DFT results

Q: What does GGA-PBEsol give for Ni₂TiCoGe₄ (Pm) (+1% biaxial strain in the (100) plane)?
A: The volume is 14 Å³ per atom.

Q: What does DFT-LDA give for 2H-WSe₂ (at 4 GPa)?
A: The volume is 19 Å³ per atom.
When WSe2 (P63/mmc) at ambient pressure is measured, the volume is 20.26 Å³/atom (diffraction).